monoclinic CuO; B3LYP; mean atomic volume: 11 Å³ per atom; vs experiment: volume 10.11 Å³/atom (diffraction)
ordered Hg0.5Cd0.5Te0.5S0.5 (R3m); HSE06 + SOC; Seebeck coefficient S of the undoped material at 300 K: -13 μV K⁻¹; Seebeck coefficient S of the undoped material at 600 K: -19 μV K⁻¹
La5V3O7S6 (Pmmn); r2SCAN; O 2p electron count per atom (filled states): 4.7; occupied O 2p band centre relative to E_F: -4.38 eV; S 3p electron count per atom (filled states): 4.7; occupied S 3p band centre relative to E_F: -3.25 eV
Mg3BN3 (P4/mmm), O_N defect, site 1c at 0.5 0.5 0, in the growth that favours it most; r2SCAN with HSE06 band edges; formation energy with the Fermi level at midgap: -0.62 eV
Fe2NiRh (Cmmm); r2SCAN + SOC; orbital moment per Fe atom (M ∥ a): 0.059 μ_B; orbital moment per Rh atom (M ∥ a): 0.048 μ_B; orbital magnetic moment of iron with spins along c: 0.062 μ_B; orbital magnetic moment of rhodium with spins along c: 0.049 μ_B
MgPt2Zn2 (P4/mbm); r2SCAN; Pt-site V_zz: -26.2 ×10²¹ V/m²; quadrupole asymmetry parameter for platinum: 0.32
tetragonal scheelite LuNbO4, Nb_i defect, in the growth that favours it most; r2SCAN with HSE06 band edges (remark: further charges may be stable); charge-state +5 formation energy (E_F at the VB maximum): -13.72 eV; charge-state +4 formation energy (E_F at the VB maximum): -10.59 eV; charge-state +3 formation energy (E_F at the VB maximum): -7.26 eV; charge-state +2 formation energy (E_F at the VB maximum): -4.09 eV; charge-state +1 formation energy (E_F at the VB maximum): -0.60 eV; charge-state 0 formation energy (E_F at the VB maximum): 3.61 eV
EuAl2 (Fd-3m); r2SCAN+U; Weiss constant θ: 33 K; vs experiment: Curie-Weiss temperature 0 K (C15)
Sc3Ni2Au (P4/mmm); r2SCAN; Au quadrupolar coupling constant C_Q (absolute value): 95.0 MHz; highest nuclear quadrupole resonance frequency of gold: 47.5 MHz
Cu2ZnSnSe3S (Cm); GW (G0W0 from HSE06); theoretical smallest direct gap: 1.00 eV; vs experiment: Cu2ZnSn(S0.25Se0.75)4 (alloy, kesterite, I-4): optical gap 1.1 eV (film, solar cell absorber, S/(S+Se) ratio by EDS, external quantum efficiency)
YbB6 (Pm-3m), holes; HSE06 + SOC; Seebeck coefficient at 900 K and a carrier concentration of 1e+18 cm⁻³: -74 μV K⁻¹; Seebeck coefficient at 900 K and a carrier concentration of 1e+19 cm⁻³: -74 μV K⁻¹; Seebeck coefficient at 900 K and a carrier concentration of 1e+20 cm⁻³: -72 μV K⁻¹; Seebeck coefficient at 900 K and a carrier concentration of 1e+21 cm⁻³: -37 μV K⁻¹
ZrFeP (P4/nmm); r2SCAN + SOC; orbital magnetic moment of iron with spins along c: 0.055 μ_B; orbital moment per Zr atom (M ∥ a): -0.006 μ_B; orbital moment per Fe atom (M ∥ a): 0.059 μ_B
Ba2SrAg (Cmcm); r2SCAN; Sr quadrupolar coupling constant C_Q (absolute value): 27.7 MHz; highest nuclear quadrupole resonance frequency of strontium: 4.55 MHz; Ag-site V_zz: -5.48 ×10²¹ V/m²; quadrupole asymmetry parameter for silver: 0.80
Fe7Co (Immm); r2SCAN + SOC; magnetocrystalline anisotropy energy per unit volume: 0.037 MJ/m³; magnetocrystalline anisotropy (MCA): 0.0027 meV per magnetic atom
Na4Au2AsP (Amm2); r2SCAN; Au-site V_zz: -49.1 ×10²¹ V/m²; quadrupole asymmetry parameter for gold: 0.46; Au quadrupolar coupling constant C_Q (absolute value): 649 MHz; highest nuclear quadrupole resonance frequency of gold: 335 MHz
BaV2P2 (I4/mmm); r2SCAN + SOC; magnetocrystalline anisotropy energy per unit volume: 0.20 MJ/m³; magnetocrystalline anisotropy (MCA): 0.064 meV per magnetic atom